Compound	Symmetry	Case	Functional	Remark	Volume [A^3/atom]	experiment
Mo1 S4 W1	R3m	-	PBE+D3(BJ)	-	17.3	-
Bi1 O4 Ta1	Cmc21	-0.75% uniaxial strain along [100]	DFT (PBE)	-	14.5	unstrained Bi1 O4 Ta1 (Pnna): volume = 13.72 Å³/atom (diffraction)
ZnPb2SnO5	P3m1	-	rev-vdW-DF2	-	16.0	-
Fe6 Li1 P4	P-6m2	-	DFT-LDA	doubtful: it relaxed to a cell whose proportions differ from the given one's by over 8%	10.7	-
Co2 Si4 Ti1 Zr1	Pm	+2% biaxial strain in the (100) plane	CHGNet 0.3.0 (machine-learned potential)	-	13.7	-
Ba2 Nb1 O6 Ti1	P4/mmm	-	MACE-MPA-0 (machine-learned potential)	-	13.8	-
C2 Hf1 Ta1	Cm	-1% biaxial strain in the (001) plane	MACE-MPA-0 (machine-learned potential)	-	11.6	-
As1 In2 Sb1	Pmn21	-	PET-MAD-S 1.6 (machine-learned potential)	-	31.5	-
Pt2SSeTe2	Pm	-1% biaxial strain in the (001) plane	rev-vdW-DF2	-	21.6	-
Cu1 Pd3	Cmmm	+0.8% biaxial strain in the (001) plane	MEAM (force field)	-	13.9	-
gamma-Co2SiO4	-	-2% uniaxial strain along [001]	MACE-MPA-0 (machine-learned potential)	-	9.9	unstrained Co2SiO4 (Pnma): volume = 10.56 Å³/atom (300 K, diffraction)
Ga1 H2 Te2 Y1	Pmm2	-	PET-MAD-S 1.6 (machine-learned potential)	-	20.4	-